Calculated properties

β-Co2P2O7; optB88-vdW+U; cell volume per atom: 10.9 Å3/atom [observed: volume 11.36 Å³/atom (298 K, diffraction)]
Mg3Hf3Ir3In2Ga (space group Imm2); PET-OMAD-S (machine-learned potential); Voigt–Reuss–Hill shear modulus: 41.77 GPa; Hill Young's modulus EH: 114.1 GPa; highest Gamma-point phonon wavenumber of the calculated cell: 317.3 1/cm; MgHfIrIn–MgHfIrGa mixing energy (F-43m endmembers as reference): 0.066 meV/atom; ν_VRH: 0.366; polycrystalline longitudinal elastic wave velocity vl: 4.050 km/s
BiAsTe (space group C2/m), pressurized to 1 GPa; r2SCAN+D3(BJ); lowest zone-center optical phonon frequency (negative if imaginary): -48.79 1/cm
TeICl (space group P1); evGW0@r2SCAN; calculated smallest direct gap: 1.899 eV
BaZnO2 (space group Cmcm), pressurized to 15 GPa; PET-OMat-S (machine-learned potential); lattice thermal conductivity (κxx + κyy + κzz)/3 at 300 K: 7.586 W m-1 K-1; average lattice thermal conductivity of the isotopically pure crystal at 300 K: 7.682 W m-1 K-1
HfCrSi2C4 (space group P3m1), on the lattice of HfMoSi2C4; MS-PBEl; density of electronic states g(E) within roughly 0.2 eV on either side of the Fermi level: 0.062 states/eV per atom; spin polarisation of the electronic states near the Fermi level: 95.30 %; max. atomic spin moment ms: 2.144 μ_B
W2RuPt (space group P4/mmm); MS-B86bl; ΔEf: -0.21 eV atom⁻¹
ZrS2 (space group Fd-3m); DFT (r2SCAN); calculated bandgap energy: 0.79 eV [observed: ZrS2 (phase not stated): band gap 1.68 eV (indirect)]
Ca3As2 (space group P-3m1); WC; cell volume per atom: 27.6 Å3/atom
Mo2WSe6 (space group Cm); PET-OMat-S+D3(BJ) (machine-learned potential) (remark: without LO-TO splitting); ω_max(Γ): 335 1/cm
ZnSnO3 (space group Amm2); PBE0+SOC; calculated bandgap energy: 2.94 eV [observed: ZnSnO3 (R-3): optical gap 3.7 eV (at an unstated temperature, by optical absorption)]
BaCaSnBi (space group Pmmm); hybrid DFT (HSE06); cell volume per atom: 33.8 Å3/atom
SrCaPt2Ga (space group Imm2), biaxially strained by -1.5% in the (010) plane, cell otherwise fixed; DFT (PBEsol) (remark: without LO-TO splitting); ω_max(Γ): 231 1/cm
Sc4PAs3 (space group Cmmm), [010] axis strained uniaxially by -1.5%; hybrid DFT (HSE06); cell volume per atom: 19.8 Å3/atom
Sn3Ge2Si (space group Imm2); hybrid DFT (HSE06); calculated bandgap energy: 0.35 eV
HfZrAu8 (space group P4/m); DFT (r2SCAN); ΔEf: -0.44 eV atom⁻¹
Na2O (space group Fm-3m); HSE06+BSE; ground-state direct-exciton binding energy: 0.728 eV; EX (lowest bright state): 2.816 eV; refractive index at 589 nm including excitonic effects: 2.130
Zr2AgCu (space group P4/mmm); r2SCAN+SOC; density of electronic states g(E) within roughly 0.2 eV on either side of the Fermi level: 1.007 states/eV per atom; mean magnitude of the group velocity on the Fermi surface: 4.207 10⁵ m/s
In4AlP4As (space group Imm2), +3% biaxial strain in the (010) plane, other dimensions held; hybrid DFT (HSE06); lowest zone-center optical phonon frequency (negative if imaginary): 54.02 1/cm
Hf2MnRh (space group P4/mmm), [110] axis strained uniaxially by -1.6%; SevenNet-l3i5 (machine-learned potential); lowest zone-center optical phonon frequency (negative if imaginary): 22.63 1/cm
Pt2AgAu5 (space group I4/mmm), [110] axis strained uniaxially by -3%; DFT (r2SCAN) (remark: without LO-TO splitting); ω_max(Γ): 170 1/cm
MgCd4ZnS6 (space group P3m1); DFT (PBEsol); effective mass of electrons: 0.15 m₀
ScPt5P (space group P4/mmm); DFT (r2SCAN); phonon contribution to the basal-plane electrical resistivity at 300 K: 18.25 μΩ·cm; c-axis electron-phonon resistivity at 300 K: 13.72 μΩ·cm; electron-phonon mass enhancement parameter λ: 0.182; mean free path of electrons at 300 K: 27.18 nm
Y2Se3 (space group R-3c); hybrid DFT (HSE06); calculated bandgap energy: 2.86 eV